First-principles data

Sc₂Ge₂S₅ (P3̄m1) by vdW-DF-cx → atomic volume 20.6 A^3/atom
TaLiO₃ (P4mm) by PBE → atomic volume 12.4 A^3/atom; vs measured: TaLiO3 (R3c): volume 10.56 Å³/atom (diffraction)
ordered Hf₀.₅Zr₀.₅Se₂ (C2/m) by PBE+D3(BJ) → atomic volume 24.3 A^3/atom
Al₂GaSb₃ (P3m1) by PET-MAD-S 1.6 (machine-learned potential) → atomic volume 29.3 A^3/atom